At the DFT (r2SCAN) level, NaIn3P2Se2 [P-4m2, tetragonal] (remark: without LO-TO splitting) shows a highest zone-center phonon of 328 cm⁻¹. According to PET-MAD-S 1.6 (machine-learned potential), RbAgZrF6 [P312, trigonal] (remark: without LO-TO splitting) has a highest zone-center phonon of 561 cm⁻¹. According to G0W0+BSE, BaYF5 [P4/mmm, tetragonal] has a binding energy of the lowest direct exciton of 1.205 eV, an energy of the lowest bright exciton of 8.605 eV and a refractive index at 589 nm with excitons of 1.642. According to DFT (r2SCAN), stannite Cu2CdGeSe4 [I-42m] (-0.8% uniaxial strain along [100]) has a volume of 23.1 Å³ per atom. Experiment gives YN (Fm-3m) a smallest direct gap of 1.45 eV (powder, optical absorption edge). At the LDA (VWN) level, yttrium nitride [P6_3/mmc, hexagonal] shows a theoretical smallest direct gap of 0.877 eV. According to DFT-PBEsol, ordered Mg0.75Zn0.25Se0.25Te0.75 [Cm, monoclinic] (-1.5% (100) biaxial strain) has a volume of 29.6 Å³ per atom. According to DFT-PBEsol, calcium peroxide [Cmcm, orthorhombic] (remark: without LO-TO splitting) has a highest zone-center phonon of 899 cm⁻¹. According to optB88-vdW, aluminum antimonide (+2.25% shear, axes [110] and [001]) has an energy relative to the unstrained cell of 1.813 meV/atom and a shear stress of 0.854 GPa. According to r²SCAN+SOC, Rb2SBr4 [I4/mmm, tetragonal] has a theoretical band gap of 2.09 eV. At the DFT (LDA) level, Nb3Mn2Fe [P4/mmm] shows a density of states within about 0.2 eV of the Fermi level of 0.700 states/eV per atom, a spin polarisation near the Fermi level of 40.23 % and a largest spin moment on one atom of 0.782 μB. According to DFT-PBEsol, ordered Mg0.5Hg0.5Se [P-4m2, tetragonal] (+1.2% (001) biaxial strain) has a theoretical smallest direct gap of 0.567 eV. At the hybrid DFT (HSE06) level, Tl2LiYI6 [Fm-3m] shows a theoretical smallest direct gap of 3.381 eV. At the DFT-PBEsol level, ZnLaSn [P4/nmm, tetragonal] shows a density of states within about 0.2 eV of the Fermi level of 0.536 states/eV per atom, a shear modulus (Hill average) of 29.03 GPa, a Young's modulus (Hill average) of 75.62 GPa, an elastic constant C11 of 92.05 GPa, an elastic constant C12 of 39.71 GPa and an elastic constant C13 of 50.66 GPa. At the rVV10 level, ThOHCl [R-3m, rhombohedral] (remark: without LO-TO splitting) shows a highest zone-center phonon of 1284 cm⁻¹. According to hybrid DFT (HSE06), K2YBiS4 [P2/m] (+2.25% uniaxial strain along [100]) (remark: without LO-TO splitting) has a highest zone-center phonon of 266 cm⁻¹. According to DFT (r2SCAN), Zr2Pt2GaBi [I-42d, tetragonal] (remark: without LO-TO splitting) has a highest zone-center phonon of 228 cm⁻¹.